Simulation summary

At the LAK level, O6 Os1 Sr2 Ti1 (space group Fm3̄m) shows a volume of 12 Å³ per atom.
At the PBEsol level, Ag2SiTe3 (space group Cm) shows a volume of 30 Å³ per atom.
At the HSE06 level, B4 magnesium selenide (uniaxial strain ∥ [112̄0]: -1.5%) shows a volume of 26 Å³ per atom.
According to PBEsol, Pt1 S4 Sn1 (space group Imma) has a volume of 22 Å³ per atom.
At the PBEsol level, Nb3 O9 Pb2 Sn1 (space group Cmmm) shows a volume of 13 Å³ per atom.
According to PBEsol, Cu8 Mn2 Pt1 (space group C2/m) (remark: not the ground state) has a volume of 12 Å³ per atom.
According to r2SCAN, Ag2 Li1 Sb2 Yb1 (space group P3̄m1) ((0001) in-plane biaxial strain of -1.5%) has a volume of 22 Å³ per atom.
According to PBEsol, Ir1 Pt3 W4 (space group Fmm2) (uniaxial strain ∥ [010]: -1.6%) has a volume of 15 Å³ per atom.
According to PBEsol, Ag2CuPS4 (space group Fmm2) has a volume of 19 Å³ per atom.
At the PET-OMat-S (machine-learned potential) level, Fe3 Mn1 Ni1 Pd3 (space group Pmm2) (P = 2 GPa) shows a volume of 13 Å³ per atom.
According to SevenNet-0 (machine-learned potential), O8 Sr3 Ta2 (space group R3̄m) has a volume of 16 Å³ per atom.
At the HSE06+D3 level, CSe₂ (carbon diselenide) (space group R3̄m) shows a volume of 35 Å³ per atom.
At the HSE06 level, Be2 Cd1 Hg1 Te4 (space group I4̄2m) shows a volume of 28 Å³ per atom.
Experimentally, C12H12S4 (P21/c) at ambient pressure has a volume of 10.66 Å³/atom (296 K, diffraction). At the LDA level, C₁₂H₁₂S₄ (space group P2₁/c) (P = 4 GPa) shows a volume of 8 Å³ per atom.
When SO3 (Pna21) is measured, the volume is 14.34 Å³/atom (diffraction). At the r2SCAN level, SO₃ (sulfur trioxide) (space group P6₃22) shows a volume of 7 Å³ per atom.
At the SevenNet-0 (machine-learned potential) level, B2 Co9 Ge4 (space group I4̄2m) (uniaxial strain ∥ [001]: +1.5%) shows a volume of 11 Å³ per atom.
According to PBEsol, Mg1 Mo2 O8 Pb1 (space group I4̄) has a volume of 13 Å³ per atom.
When WO3 (P21/c) is measured, the volume is 13.22 Å³/atom (diffraction). According to r2SCAN, WO3 (space group R-3c) has a volume of 13 Å³ per atom.
According to PBEsol, rock-salt neptunium monosulfide has a volume of 20 Å³ per atom.
At the MACE-MPA-0 (machine-learned potential) level, Mg1 Nb5 O12 (space group C2) shows a volume of 16 Å³ per atom.
At the PBEsol level, Co1 Cu2 I4 (space group Fmm2) ((001) in-plane biaxial strain of +0.75%) shows a volume of 29 Å³ per atom.
Measurements on Ag2S (P21/c) find a volume of 18.93 Å³/atom (diffraction). According to PBEsol, Ag₂S (silver sulfide) (space group Cmcm) has a volume of 19 Å³ per atom.
At the r2SCAN level, NaCuIn2Se4 (space group Aem2) shows a volume of 28 Å³ per atom.
Experiment gives CO2 (Pa-3) a volume of 14.82 Å³/atom (150 K, diffraction). According to HSE06, CO₂ (carbon dioxide) (space group P6₂22) has a volume of 8 Å³ per atom.